Calculated properties

PBEsol predicts that GaCuNi2 [#123] (using the Pt2CuGa cell parameters) has a N(E) within ~0.2 eV of EF of 0.378 states/eV per atom and a maximum atom-resolved spin moment of 0.000 μ_B. PBEsol gives boron antimonide [#136] (remark: without LO-TO splitting) a highest-frequency Γ mode without LO–TO splitting of 662 cm-1. PBEsol gives YLiO2 [P63/mmc] an E_f of -2.92 eV atom⁻¹. PET-OMAD-S (machine-learned potential) gives TiPdPt [P63/mmc] a cell volume per atom of 15.0 A^3/atom. r2SCAN gives CaFeMnP2 [I-4m2] a N(E) within ~0.2 eV of EF of 0.805 states/eV per atom, a Voigt–Reuss–Hill shear modulus of 76.47 GPa, a Hill-averaged Young's modulus of 180.2 GPa, a C11 of 270.5 GPa, a C12 of 72.79 GPa and a C13 of 48.30 GPa. LDA predicts that Mo2TiWTe8 [#25] (P = 2 GPa) has a N(E) within ~0.4 eV of EF of 0.447 states/eV per atom. PBEsol gives AlW2Ti3 [#123] a lowest zone-centre optic mode frequency (negative when imaginary) of 96.45 cm-1, a ρph(300 K) in the ab plane of 18.81 μΩ cm, a phonon-limited resistivity along the c axis at room temperature of 104.3 μΩ cm, an electron-phonon coupling constant λ of 0.698 and an electronic MFP λe (T = 300 K) of 3.491 nm. PBEsol gives CuFr5O2S [#123] (remark: doubtful) a mh* (harmonic average over directions) of 2.048 m0. TM predicts that TaZr3C [#221] has a cell volume per atom of 18.6 A^3/atom. BLYP predicts that Ti3Ir2NiAl3 [P-62m] has an E_f of -0.85 eV atom⁻¹. r2SCAN gives Bi4PtPd3Sc4 [#215] (using the Gd4Pd3PtBi4 cell parameters) (remark: without LO-TO splitting) a highest-frequency Γ mode without LO–TO splitting of 177 cm-1. LDA (VWN) predicts that Ag2Zn4AlSi [P-6m2] has a calculated band-gap energy of 0.00 eV. r2SCANh predicts that manganese sulfide [#36] (using the MnSe cell parameters) has a calculated band-gap energy of 3.35 eV. HSE06 predicts that tolovkite (IrSbS) [#198] has a calculated band-gap energy of 2.20 eV. r2SCAN predicts that CdSr2Sb2 [#36] (-0.5% axial strain in the [001] direction) has a strain energy of 0.070 meV atom⁻¹ and a σ_uniaxial (tensile > 0) of -0.138 GPa. r2SCAN gives perovskite lanthanum indate (-2.25% axial strain in the [100] direction) a cell volume per atom of 14.0 A^3/atom. In the lab, unstrained LaInO3 (Pnma) shows a volume of 13.97 Å³/atom (295 K, diffraction). HSE06 gives ordered Cd0.5Mg0.5S0.25Te0.75 [#156] a calculated band-gap energy of 1.93 eV. LDA predicts that ordered Ba0.5Ca0.5AuP [#164] (remark: without LO-TO splitting) has a highest-frequency Γ mode without LO–TO splitting of 261 cm-1. PBEsol gives ordered Zn0.2Mg0.8Se0.4Te0.6 [#119] a Debye temperature (elastic) of 209.2 K. PET-OMat-S (machine-learned potential) gives CoMnTbSi2 [#119] a largest normal-mode wavenumber at the simulation cell's Brillouin-zone center of 397.9 cm-1 and a formation energy referenced to the I4/mmm phases of TbMn2Si2 and TbCo2Si2 of 29.60 meV atom⁻¹. r2SCAN predicts that PdTe2 [Pa-3] has a cell volume per atom of 24.7 A^3/atom. When PdTe2 (P-3m1) is measured, the volume is 23.90 Å³/atom (113 K, diffraction). HSE06 gives Au2CaP [#8] a N(E) within ~0.2 eV of EF of 0.362 states/eV per atom and a mean Fermi velocity ⟨vF⟩ of 5.193 10⁵ m/s. HSE06 predicts that ThCdLi2Te4 [#10] has a calculated min. direct gap of 1.476 eV. rigid-ion Morse (force field) predicts that MgZn2BaSi2O8 [#147] has a lowest zone-centre optic mode frequency (negative when imaginary) of 117.1 cm-1.